Within r2SCAN meta-GGA, the (411) face of cubic Sc3MgRu4 (space group Im-3m, #229) is found to have a surface energy of 1.65 J m⁻².
Within HSE06 hybrid DFT, CaCd4O5 (space group I4/m) is found to have a theoretical band-gap energy of 1.63 eV.
ilmenite-type LiNbO3 (space group R-3) was studied in r2SCAN meta-GGA, where its bulk modulus equals 91 GPa. Measurements on LiNbO3 (trigonal, R3c) find a bulk modulus of 114.9 GPa (single crystal, 293 K, Hill average of single-crystal constants, adiabatic, resonance).
Within r2SCAN meta-GGA, cubic YZrPt6 (space group Fm-3m, #225) is found to have a net spin moment of 0.00 μB per atom.
monoclinic Na2In2GeS6 (space group Cc, #9) was studied in DD-r2SCANH with spin-orbit coupling, where its theoretical band-gap energy equals 4.18 eV. In the lab, it shows a band gap of 3.17 eV (powder, 298 K, UV-vis diffuse reflectance).
orthorhombic KSr2TaO5 (space group Immm, #71) was studied in an independent-particle absorption spectrum (r2SCAN, shifted to HSE06's gap) (remark: by direct transitions alone, 0.53 eV above the indirect gap), where its photon energy at α = 1 × 10⁴ cm⁻¹ equals 5.46 eV.
tetragonal SrCdSb2 (space group P4/nmm, #129) was studied in r2SCAN meta-GGA, where its ΔE_f equals -0.69 eV atom⁻¹.
SrBi2Te4 (space group R-3m) was studied in DFT (PBEsol), where its bulk modulus equals 33 GPa.
Be4Te3Se (space group P-43m) (temperature: 300, carriers: electrons, doping: 19) was studied in AMSET, without screening, in r2SCAN with spin-orbit coupling, where its AMSET-calculated electron mobility μ_e at 300 K equals 384 cm2/V·s, its S (AMSET, n_e = 10¹⁹ cm⁻³, T = 300 K) equals -251 μV/K and its AMSET power factor at 300 K and optimal electron doping equals 13.5 μW/(cm K²).
Within r2SCAN+rVV10, with independent particles, Rh (space group Fm-3m) is found to have an imaginary part of the film's refractive index at 365 nm of 4.67 and a Re(ñ) of the film at 365 nm of 1.56.
hexagonal Zn2GaO2N (space group P63mc, #186) (temperature: 300, grain: 20) was studied in Boltzmann equation in r2SCAN, where its Tr(κ_L)/3 at 300 K from DFT (r2SCAN) and the Boltzmann transport equation equals 47.19 W/(m·K), its lattice thermal conductivity along the least conductive direction at 300 K (BTE, r2SCAN) equals 35.90 W/(m·K), its max/min LTC anisotropy at 300 K (DFT-r2SCAN + BTE) equals 1.47, its mean relative phonon linewidth at 300 K (BTE, r2SCAN) equals 0.77 %, its relative coherence contribution to the lattice thermal conductivity at 300 K (BTE, r2SCAN) equals 0.29 % and its average lattice thermal conductivity at 300 K for a grain size of 20 nm (r2SCAN) equals 9.21 W/(m·K).
tetragonal Mg2CdZnS4 (space group I-42m, #121) was studied in a thermal average over PBEsol's bands (fitted to HSE06's), where its electron conductivity effective mass (HSE06) equals 0.245 mₑ.
The (131) face of orthorhombic Bi2MoO6 (space group Pca21, #29) was studied in r2SCAN+rVV10, where its surface energy equals 0.77 J m⁻².
tetragonal Be2SnGeP4 (space group I-4, #82) was studied in r2SCAN meta-GGA, where its net spin moment equals 0.00 μB per atom.
AgBSe2 (space group I-42d) was studied in HSE06 hybrid DFT, where its theoretical min. direct gap equals 2.62 eV.
Within HSE06+D3, trigonal ordered MoTe0.5Se1.5 (space group P3m1, #156) is found to have a theoretical band-gap energy of 0.93 eV. In experiments on MoTe0.5Se1.5 (alloy, P63/mmc), the optical gap is 1.42 eV (1 layer, photoluminescence peak).
Ho2Mn2O7 (space group Fd-3m) was studied in HSE06, on the structure from r2SCAN+U, where its ε_∞ (HSE06) equals 6.15.
Ag2Ga2TeS3 (space group C2) was studied in derived from AMSET without the carriers' screening of phonons (r2SCAN's bands fitted to HSE06's, with spin-orbit coupling), and from the phonons' Boltzmann equation (r2SCAN), where its peak p-type ZT at 600 K with the lattice thermal conductivity scaled from 300 K equals 0.61.
Within r2SCAN+rVV10, Sc5Sb2 (space group Cmcm) is found to have a mean atomic volume of 23.2 Å3/atom.
Within HSE06 hybrid DFT, orthorhombic AsPO5 (space group P212121, #19) is found to have a theoretical min. direct gap of 4.50 eV, a theoretical band-gap energy (incl. SOC) of 4.50 eV, a crystallographic density D_x of 3.91 g cm⁻³ and a signed distance to the hull of all other phases (positive above) of -64 meV/atom.
Within r2SCAN meta-GGA, δ-strontium metasilicate is found to have a lattice thermal conductivity κ_a at 300 K from r2SCAN BTE calculations of 2.24 W/(m·K), a component of the lattice thermal conductivity tensor along b at 300 K (DFT-r2SCAN, BTE) of 2.40 W/(m·K), a c-axis phonon thermal conductivity κ_ph at T = 300 K (Boltzmann transport equation, r²SCAN meta-GGA) of 2.28 W/(m·K), a mean free path above which phonons carry half of the heat at 300 K (Boltzmann transport, r²SCAN) of 31.2 nm, an isotope-pure κ_ph at T = 300 K, averaged over directions (BTE, r2SCAN) of 2.44 W/(m·K) and a 4-phonon to total scattering rate ratio for heat-carrying modes (phonon BTE, r2SCAN, 300 K) of 6.2 %.
Within DD-r2SCANH with spin-orbit coupling, hexagonal LaHCl2 (space group P63/mmc, #194) is found to have an offset of the lowest direct gap above the band gap computed with DD-r²SCANH of 0.00 eV.
GaGeO3 (space group P-31m) was studied in HSE06 hybrid DFT, where its theoretical min. direct gap equals 3.86 eV and its theoretical band-gap energy (incl. SOC) equals 3.86 eV.
Within DFT (PBEsol), trigonal ScRu3Al2 (space group P-3m1, #164) is found to have a mean atomic volume of 14.1 Å3/atom.